Computed values

CdHgSTe [P2, no. 3] (-1.5% biaxial strain in the (100) plane) was studied in DFT-PBE, where its lattice parameter along the a axis equals 7.901 Å, its lattice parameter b equals 4.278 Å, its cell parameter along the c axis equals 9.876 Å, its theoretical density equals 7.057 g/cc, its mean distance to the closest neighbouring atom equals 2.633 Å and its shortest Cd–X distance (X in the first shell) equals 2.528 Å. FNa2Te2Y [Cmmm, no. 65] was studied in DFT-PBEsol, where its lattice parameter along the a axis equals 8.283 Å, its lattice parameter b equals 9.046 Å, its cell parameter along the c axis equals 4.459 Å, its theoretical density equals 4.066 g/cc and its mean distance to the closest neighbouring atom equals 2.705 Å. BGaNP [P3m1, no. 156] (at 1.5 GPa) was studied in rev-vdW-DF2, where its lattice parameter along the a axis equals 2.586 Å, its cell parameter along the c axis equals 8.898 Å, its theoretical density equals 4.044 g/cc, its mean distance to the closest neighbouring atom equals 2.040 Å, its shortest P–X distance (X in the first shell) equals 2.586 Å and its longest P bond length in the first coordination shell equals 2.757 Å. Within DFT-PBEsol, the Ni-Cu compound NiCu [P4/nmm, no. 129] is found to have a lattice parameter along the a axis of 2.478 Å, a cell parameter along the c axis of 7.044 Å, a theoretical density of 9.382 g/cc and a mean distance to the closest neighbouring atom of 2.451 Å. the cadmium mercury selenide CdHgSe2 [P3m1, no. 156] was studied in DFT-PBEsol, where its lattice parameter along the a axis equals 4.324 Å, its cell parameter along the c axis equals 7.055 Å, its theoretical density equals 6.847 g/cc and its mean distance to the closest neighbouring atom equals 2.642 Å. the niobium molybdenum nitride Nb2MoN3 [P-6m2, no. 187] (+3% uniaxial strain along [1-100]) was studied in DFT-r2SCAN, where its lattice parameter along the a axis equals 3.011 Å, its cell parameter along the c axis equals 16.55 Å, its theoretical density equals 8.440 g/cc, its mean distance to the closest neighbouring atom equals 2.176 Å, its shortest Nb–X distance (X in the first shell) equals 2.198 Å and its longest Nb bond length in the first coordination shell equals 2.242 Å. TiSiC2 [P3m1] (at 6 GPa) was studied in DFT-PBE, where its lattice parameter along the a axis equals 3.166 Å, its cell parameter along the c axis equals 10.55 Å, its theoretical density equals 3.624 g/cc, its mean distance to the closest neighbouring atom equals 1.928 Å, its shortest C–X distance (X in the first shell) equals 1.880 Å and its longest C bond length in the first coordination shell equals 2.069 Å. the erbium nickel boride Er4Ni2B5 [Pmm2, no. 25] was studied in DFT-PBE, where its lattice parameter along the a axis equals 3.794 Å, its lattice parameter b equals 11.96 Å and its cell parameter along the c axis equals 3.781 Å. B6N5P [Cm] (-2% biaxial strain in the (010) plane) was studied in DFT-r2SCAN, where its lattice parameter along the a axis equals 9.791 Å, its lattice parameter b equals 2.670 Å, its cell parameter along the c axis equals 6.292 Å, its theoretical density equals 3.487 g/cc, its mean distance to the closest neighbouring atom equals 1.578 Å and its shortest P–X distance (X in the first shell) equals 1.775 Å. the lithium zirconium sulfide LiZr2S4 [C2/m, no. 12] (-1.2% biaxial strain in the (100) plane) was studied in DFT-r2SCAN, where its lattice parameter along the a axis equals 14.07 Å, its lattice parameter b equals 3.579 Å, its cell parameter along the c axis equals 6.213 Å, its theoretical density equals 3.744 g/cc, its mean distance to the closest neighbouring atom equals 2.563 Å and its shortest S–X distance (X in the first shell) equals 2.550 Å. Within DFT-PBE, the silver chromium selenide AgCrSe2 [R3m, no. 160] (-0.5% biaxial strain in the (0001) plane) is found to have a lattice parameter along the a axis of 3.736 Å, a cell parameter along the c axis of 21.16 Å, a theoretical density of 6.188 g/cc, a mean distance to the closest neighbouring atom of 2.544 Å, a shortest Cr–X distance (X in the first shell) of 2.525 Å and a longest Cr bond length in the first coordination shell of 2.577 Å. Experimentally, unstrained AgCrSe2 (R3m) has a = 3.69, c = 21.024 Å (4 K, diffraction). tetragonal O7Ru2Sr3 (-1.5% uniaxial strain along [110]) was studied in DFT-PBEsol, where its lattice parameter along the a axis equals 3.852 Å, its cell parameter along the c axis equals 20.67 Å, its theoretical density equals 6.248 g/cc, its mean distance to the closest neighbouring atom equals 2.101 Å, its shortest O–X distance (X in the first shell) equals 1.926 Å and its longest O bond length in the first coordination shell equals 2.040 Å. As measured, unstrained O7Ru2Sr3 (I4/mmm) has a = 3.88, c = 20.68 Å. TcN [P63/mmc] (-1.2% biaxial strain in the (0001) plane) was studied in DFT-PBE, where its lattice parameter along the a axis equals 2.773 Å, its cell parameter along the c axis equals 5.741 Å, its theoretical density equals 9.722 g/cc, its mean distance to the closest neighbouring atom equals 2.150 Å, its shortest Tc–X distance (X in the first shell) equals 2.150 Å and its longest Tc bond length in the first coordination shell equals 2.150 Å. Within DFT (LDA), the Ag-Cu-Sn compound Ag3Cu3Sn2 [Pmm2, no. 25] is found to have a lattice parameter along the a axis of 4.425 Å, a lattice parameter b of 5.747 Å, a cell parameter along the c axis of 4.899 Å, a theoretical density of 10.02 g/cc and a mean distance to the closest neighbouring atom of 2.698 Å. BiSbTe3 [R3m, no. 160] was studied in PBE+D3(BJ), where its lattice parameter along the a axis equals 4.330 Å, its cell parameter along the c axis equals 30.05 Å, its theoretical density equals 7.287 g/cc and its mean distance to the closest neighbouring atom equals 3.063 Å. the gadolinium cobalt silicide GdCo9Si4 [I4/mcm, no. 140] was studied in PBE+U, where its lattice parameter along the a axis equals 7.708 Å and its cell parameter along the c axis equals 11.45 Å. In experiments on it, a = 7.77, c = 11.498 Å (polycrystal, powder X-ray diffraction).